DFT results

| crystal | space group | system | method | remark | result | experiment |
|---|---|---|---|---|---|---|
| hexagonal Cr2WMoN4 | P-6m2, no. 187 | (11-20) slab, 4.2 Å thick layer | DFT-r2SCAN | doubtful: the cells may be in different spin or electronic states, so their differences needn't come from the stated change | work function 4.18 eV | - |
| NaCl-type neptunium arsenide | - | point defect Sb_{As}, 1 out of 16 | DFT-PBEsol | - | length of lattice vector a 5.746 Å; mean distance between the dopant and its 6 nearest neighbours 2.961 Å; ΔV/V (per-atom volumes) 1.316 % | - |
| hexagonal YSeF (yttrium fluoroselenide) | P-6m2, no. 187 | - | SevenNet-0 (machine-learned potential) | - | bulk modulus B 79 GPa | - |
| hexagonal MgScGa | P63/mmc, no. 194 | - | DFT-r2SCAN | - | DOS near EF (about ±0.2 eV) 0.206 states/eV per atom | - |
| LaNi4Si | Cmmm | Hf substituting for La, 1 in 6 | BEEF-vdW | - | DOS near EF (about ±0.4 eV) 0.626 states/eV per atom | - |
| monoclinic Y2Ti2Ga2B | C2/m, no. 12 | - | DFT-PBEsol | - | heat of formation -0.35 eV atom⁻¹ | - |
| hexagonal lithium peroxide | P63/mmc, no. 194 | point defect Re_{Li} (site 1 of 2), 1 out of 16 | DFT-r2SCAN | - | theoretical widest band gap in the vicinity of the Fermi level 2.090 eV; theoretical electronic gap between occupied and empty levels 1.075 eV | undoped LiO (P63/mmc): optical gap 3.0 eV (powder, 295 K, UV/Vis diffuse reflectance) |
| rhombohedral Fe2O3 (ferric oxide) | R-3c, no. 167 | point defect Be_{Fe}, doped with 25% beryllium | DFT-r2SCAN | - | DOS near EF (about ±0.4 eV) 0.306 states/eV per atom; spin polarization P close to the Fermi level -99.55 %; total magnetization of the cell 8 μ_B; max. atomic spin moment ms 3.975 μ_B | - |
| monoclinic Sc4TiO4Se4 | C2/m, no. 12 | (100) slab, 13.1 Å thick layer | HSE12s | doubtful | theoretical minimum direct band gap 0.207 eV | - |
| beta-Sr2GeN2 | - | (110) slab, 4.8 Å thick layer | DFT-HSE06 | - | electron affinity (EA) 1.46 eV | - |
| BaZnTiSe4 | P4/nbm | - | MACE-MPA-0 (machine-learned potential) | - | cell volume per atom 31.3 Å³ per atom | - |
| monoclinic PdNb2Te4Se2 | Cm, no. 8 | - | DFT-HSE06 | doubtful: it includes the strain energy of another functional's geometry | mixing energy relative to PdNb2Se6 and PdNb2Te6 in the C2/m structure 2.396 meV/atom | - |
| tetragonal SrNi4P2 | P42/mnm, no. 136 | (001) slab, 5.2 Å thick layer | DFT-r2SCAN | - | work function 3.32 eV | - |
| orthorhombic In2Al2P3As | Fmm2, no. 42 | neutral point defect As_{In}, 32 atoms per supercell | DD-RSH-CAM | - | theoretical widest band gap in the vicinity of the Fermi level 0.808 eV; theoretical electronic gap between occupied and empty levels 0.808 eV | - |
| rhombohedral Mg2InN | R-3m, no. 166 | neutral point defect Mg_{In}, 28 atoms per supercell | DFT-HSE06 | - | DOS near EF (about ±0.4 eV) 0.204 states/eV per atom | - |
| tetragonal TbCuSb2 | P4/nmm, no. 129 | (101) slab, 7.8 Å thick layer | DFT-PBEsol | - | surface energy γ 0.88 J/m^2 | - |
| monoclinic Ag2SnBiTe4 | P2/m, no. 10 | point defect Si_{Bi}, 1 out of 4 | DFT-HSE06 | - | substitutional energy 1.12 eV | - |
| monoclinic Sn4Hg2Se2STe3 | Pm, no. 6 | - | evGW0@r2SCAN | - | median optical transition energy 2.509 eV | - |
| trigonal PbClI | P3m1, no. 156 | two-dimensional crystal, N = 2 layers | DFT-HSE06 | doubtful | electron affinity (EA) 3.57 eV | - |
| monoclinic Sc6As5Se | C2/m, no. 12 | (010) slab, 11.5 Å thick layer | PET-MAD-S 1.6 (machine-learned potential) | - | surface energy γ 1.57 J/m^2 | - |
| BeCdSSe | P3m1 | (11-20) surface, 5.7 Å film | HISS | - | ionization potential (IP) 6.63 eV | - |
| AgCuIn2Te3S | Cm | - | PET-MAD-S 1.6 (machine-learned potential) | - | cell volume per atom 29.5 Å³ per atom | - |
| monoclinic Zr2TaSe5Te | Cm, no. 8 | - | r2SCAN+D3(BJ) | - | bulk modulus B 34 GPa | - |
| monoclinic Y3Sc2InN6 | C2/m, no. 12 | - | PET-OMat-S (machine-learned potential) | - | minimum optical phonon frequency ω_min at the Γ point (imaginary modes negative) 25.14 cm⁻¹ | - |